r²SCAN gives zinc-blende InP in F-43m, cubic a V/N of 25.8 Å3/atom. In experiments on it, the volume is 25.41 Å³/atom (diffraction).
r²SCAN gives Al17Mo4S32 in P-42m a calculated band gap of 0.38 eV.
r²SCAN gives monoclinic Hg5Sr4O8I2 in C2/m, monoclinic a ρ of 6.92 g/cm^3, an E_hull (compound itself excluded from the hull) of 55 meV atom⁻¹ and a cohesive energy Ec of 3.39 eV per atom.
GGA-PBE predicts that Sc3HgN in Pm-3m has a calculated band gap of 0.00 eV.
GGA-PBE gives triclinic TiAgF6 in P-1, triclinic a net spin moment of 0.00 μB/atom.
r2SCAN+rVV10 predicts that trigonal BiC6F3 in P3m1, trigonal has a ρ of 4.60 g/cm^3, an E_hull (compound itself excluded from the hull) of 84 meV atom⁻¹ and a cohesive energy Ec of 6.13 eV per atom.
r2SCAN+D4 predicts that orthorhombic CNCl3 in Cmc2_1, orthorhombic has a formation energy of 0.03 eV per atom.
GGA-PBE predicts that monoclinic Cr2O5B in C2/c, monoclinic has a modulus of elasticity in shear of 112 GPa and an elastic modulus (E) of 284 GPa.